crystal; symmetry; case; lab value; method; cell volume per atom [Å3/atom]
AlBPSb; P3m1, No. 156; uniaxial strain ε = +2.4% along [0001]; -; PBEsol+SOC; 20
GeSSe; P3m1, No. 156; -; -; PET-OMat-S+D3(BJ) (machine-learned potential); 21
Nb3Sb; Pm-3n; -2.4% uniaxial strain along [001]; unstrained Nb3Sb (Pm-3n): volume 18.24 Å³/atom (diffraction); DFT (PBE); 19
ZrTiN2; P4/mmm; -; -; DFT (LDA); 10
wurtzite InN; P63mc; -; volume 15.39 Å³/atom (diffraction); DFT (PBE); 16
α-Ga; -; uniaxial strain ε = +0.5% along [100]; unstrained Ga (Cmce): volume 19.59 Å³/atom (diffraction); PET-OMAD-S (machine-learned potential); 19
IrAl3; P63/mmc; -4.5% biaxial strain in the (0001) plane; -; DFT (r2SCAN); 14
Heusler InAu2Hf; -; -; volume 17.28 Å³/atom (diffraction); DFT (LDA); 18
InScLaN3; I4mm, No. 107; -; -; PET-MAD-S 1.6 (machine-learned potential); 14
B1 NbC; -; (001) plane strained biaxially by +1.6%; unstrained NbC (Fm-3m): volume 11.16 Å³/atom (diffraction); DFT (r2SCAN); 12
ordered In0.5Ga0.5N; R3m, No. 160; -; -; DFT (LDA); 13
AlB2N2P; P3m1; -; -; DFT (r2SCAN); 10